1. Sc₃YB₂N₆ (Cm): PBEsol ρ 3.154 g/cc, mean nearest-neighbour (NN) spacing 1.686 Å, lattice parameter along the a axis 12.18 Å, unit-cell parameter b 3.635 Å, c-axis length 8.031 Å, β (conventional cell) 102.6 °
2. ZnZr₂NiIn (Cmmm): PBE ρ 7.626 g/cc, mean nearest-neighbour (NN) spacing 2.632 Å, lattice parameter along the a axis 10.24 Å, unit-cell parameter b 10.37 Å, c-axis length 3.456 Å, average of the 9 shortest interatomic distances from the Zn site 2.835 Å
3. Sc2GaN3 (C2/c): PBE ρ 5.057 g/cc, mean nearest-neighbour (NN) spacing 2.198 Å, lattice parameter along the a axis 5.416 Å, unit-cell parameter b 9.480 Å, c-axis length 5.451 Å, β (conventional cell) 108.8 °
4. FeCoSi4 (Fd-3m): PBE ρ 4.861 g/cc, mean nearest-neighbour (NN) spacing 2.327 Å, lattice parameter along the a axis 10.75 Å
5. ordered Zr₀.₅Ti₀.₅S₂ (P4̄m2): PBEsol ρ 3.934 g/cc, mean nearest-neighbour (NN) spacing 2.472 Å, lattice parameter along the a axis 4.270 Å, c-axis length 6.187 Å, average of the 4 shortest interatomic distances from the Zr site 2.506 Å
6. BaCO₃ (Pnma): PBE ρ 3.792 g/cc, mean nearest-neighbour (NN) spacing 1.574 Å, lattice parameter along the a axis 7.673 Å, unit-cell parameter b 9.492 Å, c-axis length 4.746 Å, average of the 6 shortest interatomic distances from the Ba site 2.730 Å; vs expt.: density 4.3 g/cm³ (witherite), a = 6.428, b = 5.313, c = 8.896 Å (diffraction, on the paper's own axes)
7. InTaO₄ (Cmmm): PBE ρ 7.822 g/cc, mean nearest-neighbour (NN) spacing 2.021 Å, lattice parameter along the a axis 6.817 Å, unit-cell parameter b 7.090 Å, c-axis length 3.161 Å, average of the 6 shortest interatomic distances from the Ta site 2.013 Å
8. cubic ZnS: PBEsol ρ 4.208 g/cc, mean nearest-neighbour (NN) spacing 2.320 Å, lattice parameter along the a axis 5.358 Å, average of the 4 shortest interatomic distances from the Zn site 2.320 Å; vs expt.: density 4.09 g/cm³ (α, cubic, 293 K), a = 5.41 Å (quoted from Landolt-Börnstein)
9. w-BAs: PBEsol ρ 5.219 g/cc, mean nearest-neighbour (NN) spacing 2.064 Å, lattice parameter along the a axis 3.363 Å, c-axis length 5.568 Å, average of the 4 shortest interatomic distances from the As site 2.069 Å; vs expt.: BAs (F-43m): density 5.22 g/cm³
10. ordered Nb₀.₅Ta₀.₅Si (Pmm2): PBEsol ρ 8.766 g/cc, mean nearest-neighbour (NN) spacing 2.646 Å, lattice parameter along the a axis 3.234 Å, unit-cell parameter b 3.983 Å, c-axis length 4.854 Å, average of the 12 shortest interatomic distances from the Nb site 2.838 Å
11. hcp Sr (P63/mmc): PBEsol ρ 2.785 g/cc, mean nearest-neighbour (NN) spacing 4.175 Å, lattice parameter along the a axis 4.175 Å, c-axis length 6.923 Å, shortest interatomic distance involving Sr 4.175 Å; vs expt.: density 2.55 g/cm³ (hcp, 521 K, X-ray), a = 4.32, c = 7.06 Å (β, hcp)
12. Co2P (Fm-3m), +0.75% biaxial strain in the (001) plane: PBEsol ρ 7.394 g/cc, mean nearest-neighbour (NN) spacing 2.214 Å, minimum first-shell coordination distance d_min of P 2.214 Å, maximum first-shell bond length around phosphorus 2.214 Å, out-of-plane strain ε⊥ for the (001) orientation -0.428 %; vs expt.: unstrained Co2P (Pnma): density 7.55 g/cm³ (theoretical density)